crystal  symmetry  case  functional  remark  result  lab value
ZrTe (zirconium monotelluride)  P6̄m2, hexagonal  +1.5% biaxial strain in the (0001) plane  DFT-LDA  -  mean Fermi velocity 3.022 10⁵ m/s; energy relative to the unstrained cell 4.238 meV/atom; mean in-plane stress, positive in tension 1.908 GPa  -
Cd₃Al  P6̄m2, hexagonal  -  revPBE  doubtful  density of states within about 0.2 eV of the Fermi level 0.348 states/eV per atom; mean Fermi velocity 8.913 10⁵ m/s  -
Pd₃As₂Se₂  C2/m, monoclinic  -  GGA-PBEsol  -  volume 18.2 Å³ per atom  -
rutile GeO2  P42/mnm  at 4.5 GPa  PET-MAD-S 1.6 (machine-learned potential)  without LO-TO splitting  highest zone-center phonon frequency 865 cm⁻¹  GeO2 (rutile, P42/mnm) at ambient pressure: highest zone-centre phonon 870 cm⁻¹ (B2g Raman)
Mg₂GeZnO₄  P4mm, tetragonal  on the lattice of Mg2CdZnO4  GGA-PBE  -  mean distance to the nearest neighbour 2.057 Å; mean distance from the Ge site to its 6 nearest neighbours 2.303 Å  -
Sn2GeC2  Imm2  -  r²SCAN  doubtful: the cells may differ in a second way, such as a distortion that only some of them made, so their differences needn't come from the stated change  density of states within about 0.2 eV of the Fermi level 0.248 states/eV per atom  -
PbSnSeTe  R3m, rhombohedral  -  GGA-PBEsol  -  density 7.439 g/cm³; mean distance to the nearest neighbour 3.047 Å; lattice constant a 4.382 Å; lattice constant c 21.45 Å; mean distance from the Sn site to its 6 nearest neighbours 3.064 Å  -
PbCrO₃  Pm3̄m, cubic  on the lattice of PbVO3  GGA-PBE  -  density of states within about 0.2 eV of the Fermi level 0.604 states/eV per atom; spin polarisation near the Fermi level 100 %; largest spin moment on one atom 1.953 μB  unstrained PbCrO3 (cubic perovskite, Pm-3m): ordered moment 2.1 μB (for Cr)
Ga2AlAsSb2  Imm2  -2% biaxial strain in the (001) plane  r²SCAN  -  longest distance from Ga to its first shell of neighbours 2.613 Å; strain normal to the (001) plane 1.796 %  -
HfZrCrN3  Imm2  -  GGA-PBEsol  doubtful  volume 10.7 Å³ per atom  -
In2GaAlO6  R3  -  GGA-PBE  -  hole mass (harmonic mean over directions) 1.820 m_e  -
Sc₃Ga₂AlN₆  P3m1, trigonal  +1.5% biaxial strain in the (0001) plane  HSE  -  calculated band gap 3.59 eV  -
SiC (silicon carbide)  P3m1, trigonal  -  GGA-PBEsol  -  lattice constant a 3.080 Å; lattice constant c 12.60 Å; density 3.216 g/cm³; mean distance to the nearest neighbour 1.886 Å; shortest distance from Si to another atom 1.885 Å  SiC (α, P63mc): density 3.2 g/cm³ (ceramic, sintered)
graphite (carbon)  P6₃/mmc, hexagonal  -0.8% biaxial strain in the (0001) plane  rev-vdW-DF2  -  lowest optical phonon at the zone centre (negative if imaginary) 47.23 cm⁻¹  -
Pd₃AgCu₂Sn₂  Pm, monoclinic  +1.6% biaxial strain in the (001) plane  WC  -  volume 15.9 Å³ per atom  -
CsKHfF₆  P3m1, trigonal  -1.2% biaxial strain in the (0001) plane  GGA-PBEsol  -  strain normal to the (0001) plane 1.092 %  -
rock-salt titanium carbide  Fm3̄m, cubic  -2% uniaxial strain along [001]  MEAM (force field)  -  energy relative to the unstrained cell 6.977 meV/atom; uniaxial stress, positive in tension -10.58 GPa  -
MoAl₃  P4/mmm, tetragonal  -  EAM (force field)  -  volume 16.8 Å³ per atom  MoAl3 (Cm): volume 15.11 Å³/atom (diffraction)
CuMnP  P6̄2m, hexagonal  -  GGA-PBEsol  -  volume 11.4 Å³ per atom  -
ZrMoN2  P4/mmm  -  GGA-PBEsol  -  elastic Debye temperature 590.9 K  -
La₂Ru₆InSi₃  Pmm2, orthorhombic  -3% uniaxial strain along [001]  MACE-MPA-0 (machine-learned potential)  doubtful: it relaxed to a cell whose proportions differ from the given one's by over 8%  energy relative to the unstrained cell 1.209 meV/atom; uniaxial stress, positive in tension -0.502 GPa  -
Pb₂TiRuO₆  I4/m, tetragonal  +1.6% uniaxial strain along [001], other dimensions held  HSE  -  largest spin moment on one atom 1.152 μB  -
HfZr₂SiO₈  C2/m, monoclinic  -  SCAN  -  hole mass (harmonic mean over directions) 2.376 m_e  -
Se  Pbam  -  MACE-MPA-0 (machine-learned potential)  doubtful: it includes the strain energy of another functional's geometry  energy relative to the P3121 structure 84.96 meV/atom  -
palladosilicide (palladium silicide)  -  at 5 GPa  GGA-PBEsol  -  volume 13.5 Å³ per atom  Pd2Si (P-62m) at ambient pressure: volume 13.94 Å³/atom (diffraction)
Ga₂O₃ (gallium oxide)  Ia3̄, cubic  -  DFT-LDA  doubtful: it includes the strain energy of another functional's geometry  formation energy -2.12 eV per atom  Ga2O3 (C2/m): formation enthalpy -1089 kJ/mol (298.15 K)
BiTaCl₈  P2, monoclinic  -  PBE+D3(BJ)  -  calculated smallest direct gap 2.340 eV  -
tetragonal SrZrO3  I4/mcm  -  AM05  -  calculated band gap 3.60 eV  -
Mg₃SSe₂  I4̄m2, tetragonal  -  r²SCAN  -  calculated smallest direct gap 3.470 eV  -
NiC₃P₄  I4̄2m, tetragonal  at 4 GPa  MACE-MPA-0 (machine-learned potential)  -  volume 11.0 Å³ per atom  -
GeS₂ (germanium disulfide)  P6₂22, hexagonal  -  GGA-PBE  doubtful  hole mass (harmonic mean over directions) 1.389 m_e  -
Y2Sc2GaN5  R3m  -3% biaxial strain in the (0001) plane  GGA-PBEsol  doubtful: the gap is so narrow that the bands may be inverted  hole mass (harmonic mean over directions) 0.483 m_e  -